Simulation summary

At the DFT-PBEsol level, WMo11 (Immm) (+5.4% shear strain between [001] and [010]) shows an electronic density of states near the Fermi level (within about 0.4 eV) of 0.642 states/eV per atom, a strain energy of 15.80 meV per atom and a shear stress component of 6.004 GPa.
According to PET-OMat-S+D3(BJ) (machine-learned potential), GeH3Cl (Cmc21) has a mean atomic volume of 15.8 Å³/atom.
According to MACE-MPA-0 (machine-learned potential), AlPt2Pd2 (I4/mmm) (+1% axial strain in the [100] direction) has a strain energy of 0.613 meV per atom and an applied uniaxial stress (σ > 0 for tension) of 1.273 GPa.
At the DFT-HSE06 level, VCa2O4 (Pbam) (FM state) shows a calculated band gap of 3.17 eV.
At the SCAN level, CsSnPBr6 (P312) shows a mean atomic volume of 40.3 Å³/atom.
At the DFT-HSE06 level, Zn3Se2Te (I-4m2) (+2% axial strain in the [100] direction) shows a lattice constant c of 17.28 angstrom, a density of 5.293 g/cc, a mean NN distance of 2.515 angstrom, a d_min(Se–first shell) of 2.488 angstrom, a distance from selenium to the furthest atom in its first coordination sphere of 2.508 angstrom and a ⟨ε⊥⟩ of -0.600 %.
According to WC, γ-MgH2 (Pbcn) has an electron band mass of 0.52 m₀.
According to DFT-r2SCAN, NpPd2Ge2 (I4/mmm) has a net spin moment of 0.82 μB per atom.
According to B3LYP, TiBaO3 (P21/m) has a calculated smallest valence-to-conduction band gap at the same k-point of 5.744 eV. When TiBaO3 (P4mm) is measured, the smallest direct gap is 3.05 eV (298 K, optical absorption).
At the PBEsol+SOC level, D019 GaFe3 shows a net spin moment of 1.59 μB per atom.
According to MS2, Ta2PbBaO6 (P4/mmm) (-2% (001) biaxial strain) has an electronic density of states near the Fermi level (within about 0.2 eV) of 0.321 states/eV per atom.
At the rVV10 level, C20H10Br8O4 (P-1) (remark: doubtful) shows an electron band mass of 2.19 m₀.
At the DFT-HSE06 level, SnFeBiSrO6 (R3) (remark: not the ground state) shows a net spin moment of 0.50 μB per atom.
At the DFT-PBEsol level, orthorhombic CuLa2O4 (+2% (001) biaxial strain) shows a mean atomic volume of 13.5 Å³/atom. As measured, unstrained CuLa2O4 (Cmce) has a volume of 13.63 Å³/atom (diffraction).
According to PET-OMat-S (machine-learned potential), GdPt3Ge (P4mm) (on the lattice of ScPt3Ge) has a single-crystal elastic constant C44 of 54.76 GPa, a Poisson's ratio (Voigt–Reuss–Hill average) of 0.221, an isotropic aggregate VP of 3.311 km/s, a transverse sound velocity vt of the polycrystalline aggregate of 1.982 km/s and a Debye temperature from elastic constants of 246.2 K.
At the DFT-PBEsol level, CuCo3LuC (P6/mmm) (+0.8% axial strain in the [0001] direction) shows a mean atomic volume of 11.5 Å³/atom.
According to rVV10, C2CdN2 (P42/mnm) has an electron band mass of 0.91 m₀.
According to mBEEF, LiCo2Zr2 (Immm) has a reflectance at 589 nm of 54.91 %, a real part of the complex refractive index at 589 nm of 3.288, an extinction coefficient k at 589 nm of 3.283, a real part of the complex refractive index at 193 nm of 0.839 and an extinction coefficient k at 193 nm of 2.251.
At the HSE06+D3(BJ) level, SbS2 (C2/m) (+3% (001) biaxial strain) shows a calculated band gap of 1.53 eV.
According to vdW-DF-C09, InAlB2P4 (P3m1) (-1.5% biaxial strain in the (0001) plane) has an electronic density of states near the Fermi level (within about 0.2 eV) of 0.146 states/eV per atom.
At the DFT-r2SCAN level, Ag2Sr2SeTeF2 (Cm) shows an electron band mass of 0.28 m₀.
According to DFT-PBEsol, CaB2S4 (I4/m) has a hole effective mass mh* harmonically averaged over directions of 0.954 m₀, a GH of 15.42 GPa, an aggregate Young's modulus Y (VRH) of 40.28 GPa, a single-crystal elastic constant C11 of 66.04 GPa and a single-crystal elastic constant C12 of 21.18 GPa.
According to DFT-r2SCAN, Zn6Cd2S5Te3 (P3m1) has a formation energy per atom of -0.70 eV per atom.
According to DFT-r2SCAN, Al2Cu2IrMo (Fmm2) has a mean atomic volume of 13.8 Å³/atom.